Computed values

When InCo2MnN (space group P4/mmm, #123) ([001] axis strained uniaxially by +1.6%) is calculated with PBEsol, the average DOS within approximately ±0.2 eV of the Fermi level is 0.945 states/eV per atom, the spin polarization near EF is -17.20 %, the maximum atom-resolved spin moment is 2.422 μB, the MAE (positive for easy axis) is -0.096 meV/atom, the MAE per unit volume (positive for easy-axis anisotropy) is -1.359 MJ/m³ and the element-resolved orbital moment for the most magnetic element is 0.019 μB.
When chalcopyrite InAgTe2 is calculated with PBEsol0, the theoretical band-gap energy is 1.42 eV. As measured, it has a band gap of 0.96 eV.
We ran PET-OMAD-S (machine-learned potential) on ZrHg2Sb (space group I-4m2) and found that its V/N is 21.6 Å^3/atom.
We ran r2SCAN on GdCaSeS (space group P4mm, #99) (remark: not the ground state) and found that its average DOS within approximately ±0.2 eV of the Fermi level is 0.363 states/eV per atom, its spin polarization near EF is -17.09 %, its isotropic shear modulus μ (Hill approximation) is 45.93 GPa, its VRH Young's modulus is 113.3 GPa, its C11 is 126.5 GPa and its C12 is 66.98 GPa.
We ran vdW-DF3-opt1 on Mo5Ti (space group Cmmm, #65) and found that its V/N is 15.4 Å^3/atom.
We ran r²SCAN+rVV10+SOC on ZnHg2CdTe4 (space group P-4m2, #115) and found that its formation enthalpy is -0.34 eV atom⁻¹.
We ran SCAN+rVV10 on ZnSrSSe (space group R3m, #160) and found that its mh* (harmonic average over directions) is 0.493 mₑ.
We ran PBEsol on Ag7Pt3 (space group Amm2, #38) and found that its average DOS within approximately ±0.2 eV of the Fermi level is 0.418 states/eV per atom.
When Ga2NiTa (space group P4/mmm, #123) is calculated with r2SCAN, the average DOS within approximately ±0.2 eV of the Fermi level is 0.488 states/eV per atom, the isotropic shear modulus μ (Hill approximation) is 81.80 GPa, the VRH Young's modulus is 212.2 GPa, the C11 is 260.5 GPa, the C12 is 135.2 GPa and the C13 is 126.2 GPa.
We ran r2SCAN on Mg2SiGeP2As2 (space group P1, #1) (P1 chemical order, 50% hetero-pairs) and found that its total energy minus that of the C2 configuration in which 67% of pairs are unlike is 2.798 meV/atom.
When Ni3Cr5 (space group Cmmm, #65) is calculated with MEAM (force field) (remark: doubtful: it relaxed to a cell whose proportions differ from the given one's by over 8%), the isotropic shear modulus μ (Hill approximation) is 57.39 GPa, the VRH Young's modulus is 156.3 GPa, the νH is 0.362, the longitudinal wave velocity of the polycrystalline aggregate is 5.827 km/s, the shear sound speed (polycrystalline) is 2.710 km/s and the θD^el is 401.6 K.
When ZnHg2PbTe4 (space group R3m, #160) is calculated with PET-OMAD-S (machine-learned potential), the V/N is 35.2 Å^3/atom.
When RuCuAl2 (space group Imm2) is calculated with optB88-vdW, the average DOS within approximately ±0.2 eV of the Fermi level is 0.471 states/eV per atom and the mean carrier speed at the Fermi energy is 4.183 10⁵ m/s.
We ran vdW-DF3-opt2 on double perovskite WCdBa2O6 and found that its B0 is 131 GPa.
When Cu3KS2 (space group R-3m, #166) is calculated with r²SCAN-L (remark: doubtful: the gap is so narrow that the bands may be crossed or inverted), the theoretical band-gap energy is 0.08 eV. In the lab, Cu3KS2 (C2/m) shows a band gap of 1.46 eV (powder, UV-vis absorption).
When MoPd (space group Pmma) is calculated with HSE06, the average DOS within approximately ±0.2 eV of the Fermi level is 0.504 states/eV per atom and the mean carrier speed at the Fermi energy is 5.870 10⁵ m/s.
We ran PBEsol on Al5Ga3N4As4 (space group Cm) and found that its lowest q = 0 optical phonon frequency ν_opt (minus sign if imaginary) is 35.16 cm^-1.
We ran vdW-DF on Ni3CoRu4 (space group Imm2, #44) (remark: doubtful: it includes the strain energy of another functional's geometry) and found that its formation enthalpy is 0.20 eV atom⁻¹.
We ran r²SCAN-L on Ti2Ge2Te7 (space group C2/m, #12) and found that its average DOS within approximately ±0.4 eV of the Fermi level is 0.517 states/eV per atom.
We ran HSE06 on Pd4In (space group Imma) and found that its V/N is 16.0 Å^3/atom.
When SnMgPbS3 (space group P3m1, #156) is calculated with MS0, the V/N is 22.9 Å^3/atom.
When ZrCo5 (space group F-43m) (-3.6% uniaxial strain along [111], other dimensions held) is calculated with PBEsol, the theoretical band-gap energy is 0.00 eV.
When Al7Cu6Pd (space group P2/m, #10) is calculated with HSE06, the theoretical band-gap energy is 0.00 eV.
We ran PET-OMAD-S (machine-learned potential) on elpasolite LaLiCs2I6 and found that its formation enthalpy is -1.52 eV atom⁻¹.
We ran PBEsol on HfZr4Ag (space group P4/mmm) and found that its B0 is 105 GPa.
When Sc6Mg2O (space group Fm-3m, #225) is calculated with r2SCAN, the V/N is 20.9 Å^3/atom.
When TaHf4C5 (space group I4/m, #87) is calculated with PBEsol, the formation enthalpy is -0.97 eV atom⁻¹.
When Cd3SSe2 (space group P3m1, #156) ([0001] axis strained uniaxially by +1.2%) is calculated with Stillinger-Weber (force field), the energy relative to the unstrained structure is 1.134 meV/atom and the uniaxial stress (tension positive) is 1.134 GPa.
When TaHf3S2Te5Se (space group Pm, #6) ((010) biaxial strain, ε = -1.5%) is calculated with r²SCAN+D3(BJ), the length of lattice vector a is 8.989 Å, the b lattice parameter is 3.782 Å, the lattice constant c is 9.404 Å, the crystallographic density Dx is 7.780 g/cm³, the average nearest-neighbor distance is 2.658 Å and the minimum distance from Ta to its nearest neighbors is 2.594 Å.
We ran HSE12s on Mg2PbCl6 (space group P-31m, #162) and found that its theoretical band-gap energy is 5.25 eV.
We ran r2SCAN on cubic antiperovskite Ca3GeO and found that its isotropic shear modulus μ (Hill approximation) is 55.56 GPa, its VRH Young's modulus is 129.5 GPa, its C11 is 140.4 GPa, its C12 is 26.67 GPa and its C44 is 54.69 GPa.
When pseudowollastonite-type SrSiO3 ([010] axis strained uniaxially by +2.4%) is calculated with r2SCAN (remark: doubtful), the mh* (harmonic average over directions) is 4.795 mₑ.